{"compound": "Ca3MgSi2", "space_group": "Pmn2_1", "method": "r2SCAN+rVV10, averaged at 300 K", "average hole effective mass [mₑ]": 0.45}
{"compound": "Ca3WO6", "space_group": "P21/c", "method": "r2SCAN, of the electrons alone, at long wavelengths", "refractive index (RI)": 2.011, "birefringence δ": 0.038}
{"compound": "LuNbC2", "space_group": "R-3m", "method": "DFT-r2SCAN", "net spin moment [μ_B/atom]": 0.00}
{"compound": "Sm3CuGeS7", "space_group": "P6_3", "method": "DFT-r2SCAN", "remark": "without LO-TO splitting", "ω_max(Γ) [cm-1]": 429}
{"compound": "CsLaHg2Cd2", "space_group": "P6_3/mmc", "method": "DFT-r2SCAN", "unscreened plasma frequency ω_p from the r²SCAN functional [eV]": 3.45, "r2SCAN electron-phonon resistivity at 77 K in the Ziman approximation [μΩ-cm]": 14.17, "r2SCAN phonon-limited TCR at 300 K [% per K]": 0.34, "Drude momentum relaxation time at T = 300 K calculated with r²SCAN [fs]": 6.7, "ratio of the largest to the smallest principal resistivity": 6.63, "e-ph-limited resistivity at 300 K, minimised over current direction [μΩ-cm]": 44.08}
{"compound": "CaInTeI2", "space_group": "P-3m1", "method": "r2SCAN+rVV10", "net spin moment [μ_B/atom]": 0.00}
{"compound": "potassium hexachlorostannate", "space_group": "P2_1/c", "measured": "K2SnCl6 (P4/mnc): volume = 27.61 Å³/atom (diffraction)", "method": "r2SCAN+rVV10", "average volume per atom [Å³/atom]": 27.1}
{"compound": "Ti3CdB4", "space_group": "P-6m2", "method": "DFT-r2SCAN", "net spin moment [μ_B/atom]": 0.00}
{"compound": "ordered Zr0.5Ti0.5N", "space_group": "R-3m", "method": "r2SCAN, for the best-conducting or the mean polarisation", "remark": "above a zero of ε1 at 2.97 eV that is too damped to count", "lowest plasmon resonance energy (max-conductivity or avg. polarization) [eV]": 15.10}
{"compound": "Fe2P-type barium iodide", "measured": "BaI2 (Pnma): cohesive energy = 237 kcal/mol, or 3.426 eV per atom; BaI2 (orthorhombic, Pnma): density = 5.15 g/cm³ (298 K)", "method": "r2SCAN+rVV10", "theoretical density [g cm⁻³]": 5.22, "energy relative to the most stable decomposition products [meV per atom]": -303, "cohesion energy [eV atom⁻¹]": 3.81}
{"compound": "Na2WS4", "space_group": "I-42m", "method": "DFT-r2SCAN", "theoretical density [g cm⁻³]": 3.14, "energy relative to the most stable decomposition products [meV per atom]": 25, "cohesion energy [eV atom⁻¹]": 4.10}
{"compound": "Cs2HgI2F2", "space_group": "I4/mmm", "method": "DFT-HSE06", "calculated electronic band gap [eV]": 3.13}
{"compound": "SrAu", "space_group": "Pnma", "measured": "SrAu (P21/m): volume = 29.10 Å³/atom (diffraction)", "method": "DFT-PBEsol", "average volume per atom [Å³/atom]": 28.3}
{"compound": "Cs2SnI6", "space_group": "Fm-3m", "method": "DFT-r2SCAN", "theoretical density [g cm⁻³]": 4.59, "energy relative to the most stable decomposition products [meV per atom]": -43, "cohesion energy [eV atom⁻¹]": 2.43}
{"compound": "Mg2Pd", "space_group": "I4/mcm", "method": "DFT-PBEsol", "e-ph-limited resistivity at 300 K, minimised over current direction [μΩ-cm]": 6.02, "ratio of the largest to the smallest principal resistivity": 2.00, "resistivity due to phonon scattering at 77 K, calculated with Ziman's formula [μΩ-cm]": 1.09, "phonon-limited (1/ρ)(dρ/dT) at T = 300 K [% per K]": 0.37, "Drude scattering time τ at 300 K [fs]": 25.6, "ħω_p (PBEsol) [eV]": 5.15}
{"compound": "ZrAl3-type Pd3Tl", "space_group": "I4/mmm", "method": "DFT-r2SCAN", "average volume per atom [Å³/atom]": 16.5}
{"compound": "Li5Tl2Sb", "space_group": "I4/mmm", "method": "DFT-r2SCAN", "theoretical density [g cm⁻³]": 6.09, "energy relative to the most stable decomposition products [meV per atom]": 98, "cohesion energy [eV atom⁻¹]": 2.22, "electronic density of states at the Fermi level N(E_F) [per eV per atom]": 0.27}
{"compound": "YbCu2P2", "space_group": "I4/mmm", "method": "DFT-r2SCAN", "average volume per atom [Å³/atom]": 15.2}
{"compound": "SrIr2Si2", "space_group": "I4/mmm", "system": "wavelength: 800, thickness: 10", "method": "DFT-PBE", "minimum ħω_p over polarizations [eV]": 3.61, "R at 800 nm [%]": 57, "localised surface plasmon Q factor (−ε_1/ε_2) for 800 nm light": 0.00, "L*": 71, "a* (CIE 1976 L*a*b*)": 3, "CIE 1976 colour parameter b*": 5}
{"compound": "Ag2GeMoO6", "space_group": "R3", "method": "DFT-r2SCAN", "formation energy per atom [eV atom⁻¹]": -1.38}
{"compound": "RbYTe2", "space_group": "P6_3/mmc", "method": "a calculation of effective masses (r2SCAN on HSE06's structure, without spin-orbit coupling)", "lightest principal electron mass [mₑ]": 0.49, "effective electron mass m_n* in the direction of largest mass [mₑ]": 0.73, "DOS effective mass of electrons m_de [mₑ]": 1.42, "energy of the next band above the CBM at the same k-point, relative to the CBM [eV]": 0.32, "smallest vertical gap to the next band up among states near the conduction band edge [eV]": 0.16, "average hole effective mass [mₑ]": 0.65}
{"compound": "calcium thiocyanate", "space_group": "Immm", "method": "r2SCAN+rVV10", "formation energy per atom [eV atom⁻¹]": -0.47}
{"compound": "Pb2YOF5", "space_group": "Imm2", "method": "at 0 K, PBEsol", "maximum clamped Pockels coefficient r^S [pm/V]": 4.89, "largest n³r at constant strain [pm/V]": 30.5, "max. n³r^S/ε (ε parallel to the field) [pm/V]": 1.58}
{"compound": "Rb3Ta2NCl10", "space_group": "I4/mmm", "method": "r2SCAN+rVV10", "average volume per atom [Å³/atom]": 28.1}
{"compound": "Cu3TiTe4", "space_group": "P-43m", "method": "r2SCAN+rVV10", "formation energy per atom [eV atom⁻¹]": -0.37}
{"compound": "Na2TiBr6", "space_group": "P-31m", "method": "DFT-r2SCAN", "formation energy per atom [eV atom⁻¹]": -1.49}
{"compound": "LiWO3", "space_group": "R3c", "method": "DFT-r2SCAN", "minimum ħω_p over polarizations [eV]": 4.53, "α_sol (flat surface) [%]": 41, "luminous transmittance in daylight (200 nm film) [%]": 9, "R at 633 nm [%]": 62, "localised surface plasmon Q factor (−ε_1/ε_2) for 633 nm light": 2.05, "difference in reflectivity between polarization directions at a wavelength of 633 nm [points]": 25}
{"compound": "Ti2CP", "space_group": "P6_3/mmc", "method": "anisotropic Eliashberg theory in PBEsol", "superconducting critical temperature T_c (anisotropic Migdal–Eliashberg) [K]": 8.9}
{"compound": "Ra2TiSnO6", "space_group": "P6_3mc", "method": "r2SCAN with independent particles and G0W0's gap, at long wavelengths", "Δn(ω→0) in the IPA": 0.050, "long-wavelength refractive index (IPA)": 2.01}
{"compound": "scheelite-type barium molybdate", "measured": "optical gap = 4.5 eV (scheelite, powder, ball-milled 5 h at 500 rpm, crystallite size 24 nm, UV-Vis absorption), density = 4.975 g/cm³ (298 K)", "method": "DFT-HSE06", "calculated smallest valence-to-conduction band separation at the same k-point [eV]": 5.73, "theoretical density [g cm⁻³]": 4.88, "energy relative to the most stable decomposition products [meV per atom]": -145}
{"compound": "CsTaI6", "space_group": "R-3", "method": "DFT-r2SCAN", "net spin moment [μ_B/atom]": 0.00}
{"compound": "KLiS", "space_group": "P4/nmm", "method": "time-dependent LDA", "energy loss at the strongest EEL peak by time-dependent density functional theory [eV]": 15.8}